compound  space group  system  method  remark  result  measured
Na2LiF3  P-3m1  -  PBE  -  calculated widest DOS gap near the Fermi level EF 6.513 eV; calculated occupied-unoccupied gap 6.513 eV  -
ordered WS0.75Se1.25  P3m1, #156  -  vdW-DF-cx  -  calculated widest DOS gap near the Fermi level EF 0.767 eV; calculated occupied-unoccupied gap 0.767 eV  -
WMoSeTe3  P3m1, #156  substitutional Bi impurity at the Se site (BiSe), 1 out of 4  rev-vdW-DF2  -  calculated widest DOS gap near the Fermi level EF 0.398 eV; calculated occupied-unoccupied gap 0.000 eV  -
WSSe  P-6m2, #187  substitutional vanadium impurity at the W site (next to 6 S), 1 out of 8  PBE+D3(BJ)  -  calculated widest DOS gap near the Fermi level EF 0.652 eV; calculated occupied-unoccupied gap 0.000 eV  WSSe (P3m1): optical gap = 1.84 eV (film, 1 layer, photoluminescence band centre)
BeF2  P6222  -  PBEsol  -  calculated widest DOS gap near the Fermi level EF 8.123 eV; calculated occupied-unoccupied gap 8.123 eV  -
wurtzite GaN  P63mc  -  r2SCAN  -  calculated widest DOS gap near the Fermi level EF 2.351 eV; calculated occupied-unoccupied gap 2.351 eV  band gap = 3.4 eV (bulk)
Ge3N4  I-43d, #220  -  HSE06@PBE  -  calculated widest DOS gap near the Fermi level EF 3.363 eV; calculated occupied-unoccupied gap 3.363 eV  -
Hf2ZrTiO8  C222  N substituting for O (next to 1 Hf, 1 Ti and 1 Zr), 1 in 32  HSE06  doubtful  calculated widest DOS gap near the Fermi level EF 2.375 eV  -